We ran r2SCAN on Sr9O8S (space group P-3m1) and found that its ΔH_f is -2.9 eV/atom.
When rhombohedral Ta2Te3 (space group R-3m) is calculated with r2SCAN, the ΔH_f is -0.2 eV/atom.
When monoclinic KInNb2B4O12 (space group Pc) is calculated with r2SCAN, the ΔH_f is -2.6 eV/atom.
In experiments on LaAl3 (P63/mmc), the formation enthalpy is -176 kJ/mol (powder, direct calorimetry). We ran r2SCAN on D019 lanthanum trialuminide and found that its ΔH_f is -0.5 eV/atom.
When Pt3InSn5 (space group C2/m) is calculated with r2SCAN, the ΔH_f is -0.5 eV/atom.
When tetragonal Ca7Cu8ZnO16 (space group P4mm) is calculated with HSE06, the ΔH_f is -1.7 eV/atom.
We ran r2SCAN on orthorhombic La2PtC (space group Cmcm) and found that its ΔH_f is -0.6 eV/atom.
When ThGe (space group P63/mmc) is calculated with r2SCAN, the ΔH_f is -0.9 eV/atom.
We ran r2SCAN+rVV10 on Ac2CoGe (space group R3m) and found that its ΔH_f is -0.3 eV/atom.
We ran r2SCAN+rVV10 on monoclinic barium superoxide (space group C2/m) (no spin) and found that its ΔH_f is -1.3 eV/atom.
When Na7InCl8 (space group P4/mmm) is calculated with r2SCAN+rVV10, the ΔH_f is -2.0 eV/atom.
When monoclinic Ti3Al5 (space group C2/m) is calculated with r2SCAN, the ΔH_f is -0.4 eV/atom.